DFT results

DFT (PBEsol) run on Nb2CAs MAX phase finished: unit-cell parameter a = 3.301 Å, length of lattice vector c = 11.89 Å [measured: a = 3.31, c = 11.9 Å (MAX phase)]
DFT (PBEsol) run on ordered Sc0.5In0.5N, slab model of the (110) surface, about 9 Å thick ({100} on the underlying cubic axes) finished: unit-cell parameter a = 4.552 Å, lattice parameter b = 4.603 Å, mean NN distance = 2.215 Å, thickness excluding van der Waals radii = 6.947 Å
DFT (PBEsol) run on GaAs finished: unit-cell parameter a = 5.664 Å, calculated density = 5.287 g/cm^3, mean NN distance = 2.453 Å, average distance d_avg from As to the 4 nearest atoms = 2.453 Å [measured: a = 5.653 Å (cubic zinc blende, XRD peak at bulk reference position), density = 5.3 g/cm³ (cubic, single crystal)]
DFT (PBE) run on ordered Al0.4Ga0.6As in Cm, monoclinic, Ti substituting for Al (site 2 of 2), 1 in 6 finished: unit-cell parameter a = 7.069 Å, lattice parameter b = 4.083 Å, length of lattice vector c = 16.80 Å, avg. dopant–NN distance (4 neighbors) = 2.520 Å, ΔV_atom/V_atom = 0.916 %
PBE+D3(BJ) run on ordered InSe0.5S0.5 in Cm, monoclinic finished: unit-cell parameter a = 20.54 Å, lattice parameter b = 3.961 Å, length of lattice vector c = 8.511 Å, calculated density = 5.096 g/cm^3, mean NN distance = 2.578 Å, interaxial angle β in the conventional cell = 105.9 degrees
DFT (PBEsol) run on ordered Ba0.75Sr0.25Si2 in R32, rhombohedral, Zn substituting for Si (site 2 of 2), 1 in 16 finished: unit-cell parameter a = 9.402 Å, length of lattice vector c = 11.51 Å, avg. dopant–NN distance (3 neighbors) = 2.447 Å, ΔV_atom/V_atom = 0.329 %
DFT (PBE) run on TlSbTe2 in R-3m, rhombohedral finished: unit-cell parameter a = 4.498 Å, length of lattice vector c = 23.83 Å, calculated density = 6.937 g/cm^3, mean NN distance = 3.195 Å, smallest interatomic separation = 3.115 Å [measured: a = 4.439, c = 23.2 Å (F5_1), density = 7.26 g/cm³]
DFT (PBE) run on SnZrGe2Si2N8 in Pm, monoclinic, Al substituting for Ge (site 1 of 2), 1 in 6 finished: unit-cell parameter a = 8.301 Å, lattice parameter b = 3.145 Å, length of lattice vector c = 8.316 Å, avg. dopant–NN distance (4 neighbors) = 1.897 Å, ΔV_atom/V_atom = 0.059 %
PBE+D3(BJ) run on WMoSe4 in P-6m2, under +0.75% of biaxial strain in the (0001) plane finished: unit-cell parameter a = 3.301 Å, length of lattice vector c = 12.72 Å
DFT (PBEsol) run on ordered In0.75Ga0.25Sb in P3m1, trigonal, Te substituting for Sb (site 3 of 4), 6.25% Te finished: unit-cell parameter a = 4.561 Å, length of lattice vector c = 14.84 Å, avg. dopant–NN distance (4 neighbors) = 2.847 Å, ΔV_atom/V_atom = 0.906 %
DFT (PBEsol) run on ordered MnP0.5As0.5 in Pmc21, orthorhombic finished: unit-cell parameter a = 3.244 Å, lattice parameter b = 5.901 Å, length of lattice vector c = 5.272 Å, calculated density = 7.100 g/cm^3, mean NN distance = 2.280 Å, smallest interatomic separation = 2.236 Å
DFT (r2SCAN) run on ordered Zr0.5Ti0.5Si in Pmn21, orthorhombic, Ga substituting for Si (next to 2 Si, 3 Ti and 4 Zr), 1 in 16 finished: unit-cell parameter a = 3.718 Å, lattice parameter b = 6.770 Å, length of lattice vector c = 5.185 Å, avg. dopant–NN distance (9 neighbors) = 2.684 Å, ΔV_atom/V_atom = 0.583 %